Computed values

* Zn₂RhCa (Cmcm, no. 63): HSE06 cell volume per atom 19.4 Å³ per atom
* In₄CuAg (P4/mmm, no. 123): SevenNet-l3i5 (machine-learned potential) cell volume per atom 23.8 Å³ per atom
* Co₃FeN₄ (P-43m, no. 215): LDA cell volume per atom 9.0 Å³ per atom
* SnSc₂MgO₆ (P-3m1, no. 164): MACE-MPA-0 (machine-learned potential) (remark: doubtful: it relaxed to a cell whose proportions differ from the given one's by over 8%) cell volume per atom 13.4 Å³ per atom
* YMn2GeSi (I4mm): MACE-MPA-0 (machine-learned potential) cell volume per atom 16.4 Å³ per atom
* TcNaCl₆ (R-3m, no. 166): GGA-PBEsol cell volume per atom 29.1 Å³ per atom
* Sn₂Nb (I4/mcm, no. 140): PET-OMat-S (machine-learned potential) cell volume per atom 22.9 Å³ per atom [measured: Sn2Nb (Fddd): volume 22.12 Å³/atom (diffraction)]
* Cd₄Rb₄O₂Se₃S (P1, no. 1): GGA-PBEsol cell volume per atom 26.2 Å³ per atom